MgCu2Zn4 (space group I4/mmm)
functional: r2SCAN
lattice constant a: 6.363 Å
lattice constant c: 4.909 Å
density: 6.900 g/cm³
mean distance to the nearest neighbour: 2.515 Å

Ba2Zn4Bi3P (space group C222), under biaxial strain of -1.5% in the (001) plane
functional: r2SCAN
lattice constant a: 7.054 Å
lattice constant b: 10.35 Å
lattice constant c: 7.054 Å
density: 7.700 g/cm³
mean distance to the nearest neighbour: 2.829 Å
shortest distance from P to its first shell of neighbours: 2.572 Å

TiWTaC3 (space group Imm2)
functional: PBEsol
lattice constant a: 3.078 Å
lattice constant b: 4.355 Å
lattice constant c: 9.240 Å
density: 12.03 g/cm³
mean distance to the nearest neighbour: 2.161 Å

MnTe5 (space group P2/m)
functional: PBEsol
lattice constant a: 4.025 Å
lattice constant b: 6.059 Å
lattice constant c: 7.448 Å
density: 6.574 g/cm³
mean distance to the nearest neighbour: 2.867 Å
β of the conventional cell: 105.5 °

LiLaAg2P2 (space group P-3m1)
functional: HSE06
lattice constant a: 4.305 Å
lattice constant c: 7.014 Å
density: 6.246 g/cm³
mean distance to the nearest neighbour: 2.677 Å

W2MoSi6 (space group Fmmm)
functional: r2SCAN
lattice constant a: 4.539 Å
lattice constant b: 7.809 Å
lattice constant c: 13.61 Å
density: 8.705 g/cm³
mean distance to the nearest neighbour: 2.586 Å

B11 TiAg (space group P4/nmm), +2.4% axial strain in the [110] direction
functional: r2SCAN
lattice constant a: 2.913 Å
lattice constant c: 8.120 Å
density: 7.512 g/cm³
mean distance to the nearest neighbour: 2.825 Å
shortest distance from Ti to its first shell of neighbours: 2.761 Å
longest distance from Ti to its first shell of neighbours: 2.959 Å
experiment: unstrained TiAg (tP4, P4/nmm): a = 4.11 Å

V4SiSe8 (space group F-43m)
functional: PBEsol
lattice constant a: 9.965 Å
density: 5.798 g/cm³
mean distance to the nearest neighbour: 2.371 Å

CdZnSSe (space group P3m1)
functional: r2SCAN
lattice constant a: 4.073 Å
lattice constant c: 20.09 Å
density: 4.985 g/cm³
mean distance to the nearest neighbour: 2.441 Å

alpha-Zn2V2O7 (space group C2/c), +2% biaxial strain in the (001) plane
functional: r2SCAN
lattice constant a: 7.616 Å
lattice constant b: 8.429 Å
lattice constant c: 9.991 Å
density: 3.863 g/cm³
mean distance to the nearest neighbour: 1.744 Å
shortest distance from O to its first shell of neighbours: 1.661 Å
experiment: Zn2V2O7 (alpha, monoclinic, C2/c): a = 7.428, b = 8.329, c = 10.089 Å (300 K, powder XRD, on the paper's own axes)

Sr4GeTeI2 (space group P2/m), -3% axial strain in the [100] direction
functional: r2SCAN
lattice constant a: 8.055 Å
lattice constant b: 4.778 Å
lattice constant c: 8.423 Å
density: 4.355 g/cm³
mean distance to the nearest neighbour: 3.213 Å
shortest distance from I to its first shell of neighbours: 3.470 Å

Y2Ni2Ga (space group Immm), under biaxial strain of +0.75% in the (001) plane
functional: r2SCAN
lattice constant a: 4.202 Å
lattice constant b: 5.364 Å
lattice constant c: 8.201 Å
density: 6.556 g/cm³
mean distance to the nearest neighbour: 2.636 Å
shortest distance from Ni to its first shell of neighbours: 2.485 Å

Heusler ScPd2Sn (space group Fm-3m)
functional: r2SCAN
lattice constant a: 6.539 Å
density: 8.944 g/cm³
mean distance to the nearest neighbour: 2.832 Å
shortest distance from Sn to its first shell of neighbours: 2.832 Å
longest distance from Sn to its first shell of neighbours: 2.832 Å
experiment: a = 6.502 Å (polycrystal, powder X-ray diffraction)

copper zinc silicon sulfide (space group Pmn21), +2.25% axial strain in the [001] direction
functional: r2SCAN
lattice constant a: 7.274 Å
lattice constant b: 6.374 Å
lattice constant c: 6.253 Å
density: 3.996 g/cm³
mean distance to the nearest neighbour: 2.208 Å
shortest distance from Zn to its first shell of neighbours: 2.330 Å
experiment: Cu2ZnSiS4 (Pmn21): a = 7.437, b = 6.4, c = 6.139 Å (single crystal, 296 K, single-crystal X-ray diffraction, on the paper's own axes); unstrained Cu2ZnSiS4 (orthorhombic, Pmn21): density = 3.94 g/cm³

2H-WS2 (space group P63/mmc), -1% biaxial strain in the (0001) plane
functional: r2SCAN+D3(BJ)
lattice constant a: 3.137 Å
lattice constant c: 12.44 Å
density: 7.765 g/cm³
mean distance to the nearest neighbour: 2.398 Å
shortest distance from W to its first shell of neighbours: 2.398 Å
longest distance from W to its first shell of neighbours: 2.398 Å
experiment: unstrained WS2 (2H, P63/mmc): a = 3.154 Å; unstrained WS2 (hexagonal, P63/mmc): density = 7.5 g/cm³ (298 K)

Pd4AuSn (space group C2/m), -0.75% axial strain in the [001] direction
functional: r2SCAN
lattice constant a: 8.852 Å
lattice constant b: 3.964 Å
lattice constant c: 5.769 Å
density: 12.78 g/cm³
mean distance to the nearest neighbour: 2.794 Å
shortest distance from Au to its first shell of neighbours: 2.814 Å

CaRuO4 (space group I41/a), under biaxial strain of +0.5% in the (001) plane
functional: HSE06
lattice constant a: 5.231 Å
lattice constant c: 11.53 Å
density: 4.318 g/cm³
mean distance to the nearest neighbour: 1.880 Å
shortest distance from O to its first shell of neighbours: 1.760 Å
longest distance from O to its first shell of neighbours: 1.760 Å

L10 NiFe (space group P4/mmm)
functional: r2SCAN
lattice constant a: 2.516 Å
lattice constant c: 3.527 Å
density: 8.516 g/cm³
mean distance to the nearest neighbour: 2.505 Å
shortest distance from Fe to its first shell of neighbours: 2.505 Å
longest distance from Fe to its first shell of neighbours: 2.516 Å
experiment: a = 2.533, c = 3.582 Å (tetrataenite, X-ray diffraction); NiFe (tetrataenite, P4/mmm): density = 8.28 g/cm³

Pt7Ni2 (space group P-31m), under 5 GPa
functional: r2SCAN
lattice constant a: 4.735 Å
lattice constant c: 6.616 Å
density: 19.17 g/cm³
mean distance to the nearest neighbour: 2.647 Å
shortest distance from Pt to its first shell of neighbours: 2.644 Å
longest distance from Pt to its first shell of neighbours: 2.849 Å

MgPb2SSe2 (space group Cmc21)
functional: r2SCAN
lattice constant a: 17.25 Å
lattice constant b: 6.196 Å
lattice constant c: 6.207 Å
density: 6.294 g/cm³
mean distance to the nearest neighbour: 2.629 Å
mean distance from Mg to its 4 nearest neighbours: 2.558 Å

TaNbW2 (space group Imm2)
functional: r2SCAN
lattice constant a: 3.219 Å
lattice constant b: 4.541 Å
lattice constant c: 9.209 Å
density: 15.83 g/cm³
mean distance to the nearest neighbour: 2.760 Å

Zr4VCr3Ge4 (space group C2/m)
functional: r2SCAN
remark: doubtful
lattice constant a: 5.364 Å
lattice constant b: 14.42 Å
lattice constant c: 5.362 Å
β of the conventional cell: 90.79 °

Mg2HfZr3In6 (space group I4mm), under 3 GPa
functional: r2SCAN
lattice constant a: 4.406 Å
lattice constant c: 26.24 Å
density: 7.755 g/cm³
mean distance to the nearest neighbour: 3.093 Å
shortest distance from Mg to its first shell of neighbours: 3.100 Å
longest distance from Mg to its first shell of neighbours: 3.116 Å

Si2Ge3C (space group Imm2), under 10 GPa
functional: r2SCAN
lattice constant a: 3.570 Å
lattice constant b: 10.85 Å
lattice constant c: 5.104 Å
density: 4.806 g/cm³
mean distance to the nearest neighbour: 2.088 Å
shortest distance from C to its first shell of neighbours: 1.956 Å